Calculated properties

Crystal & Symmetry & System & measured & Functional & Remark & Result \\
\hline
F1 Na1 O4 S1 Zn1 & C2/c, #15 & - & - & SevenNet-l3i5 (machine-learned potential) & - & ΔH$_f$ -1.78 eV atom⁻¹ \\
Pd1 Ti2 & P4/nmm, #129 & - & Pd1 Ti2 (I4/mmm): volume = 16.00 Å³/atom (diffraction) & PET-OMAD-S (machine-learned potential) & - & cell volume per atom 15.8 Å³/atom \\
ordered Cs$_{0.5}$Na$_{0.5}$ZnP & P$\bar{3}$m1, #164 & - & - & r²SCAN & - & CBM effective mass 0.44 m_0 \\
C1 Ge3 Si2 & I$\bar{4}$m2, #119 & -0.5% (001) biaxial strain & - & GGA-PBEsol & - & cell volume per atom 17.8 Å³/atom \\
ScGaAl2N4 & Cmmm & +0.75% uniaxial strain along [100] & - & TM & - & cell volume per atom 9.5 Å³/atom \\
Au5 Ni1 & P4/mmm, #123 & - & - & EAM (force field) & - & softest optical mode frequency at q = 0 (negative if unstable) 43.66 cm⁻¹ \\
Cd5 Hg1 S6 & P31m, #157 & at the lattice parameters of Cd$_5$HgSe$_6$ & - & r2SCAN+D3(BJ)-ATM & - & calculated energy band gap 1.02 eV \\
Cd1 Pb2 S3 & Immm, #71 & +1.5% (001) biaxial strain & - & PET-MAD-S 1.6 (machine-learned potential) & - & E(ε) − E(0) 3.491 meV/atom; mean biaxial stress (tension positive) 1.486 GPa \\
Ag1 Mg1 P1 & P4/nmm, #129 & - & - & PET-MAD-S 1.6 (machine-learned potential) & - & G$_{VRH}$ 35.25 GPa; isotropic Young's modulus in the Voigt–Reuss–Hill (VRH) scheme 92.71 GPa; C$_{11}$ 135.8 GPa; C$_{12}$ 46.17 GPa; C$_{13}$ 65.08 GPa; C$_{33}$ 128.2 GPa \\
As2 Na4 Zn1 & R$\bar{3}$m, #166 & - & - & AK13 & - & ε$_∞$ (isotropic average) 4.139; directionally averaged long-wavelength refractive index 2.034 \\
ordered CdS$_{0.625}$Te$_{0.375}$ & P3m1, #156 & - & - & Stillinger-Weber (force field) & without LO-TO splitting & highest-frequency Γ mode without LO–TO splitting 364 cm⁻¹ \\
TiS & P63/mmc & - & - & LDA & - & softest optical mode frequency at q = 0 (negative if unstable) 263.2 cm⁻¹ \\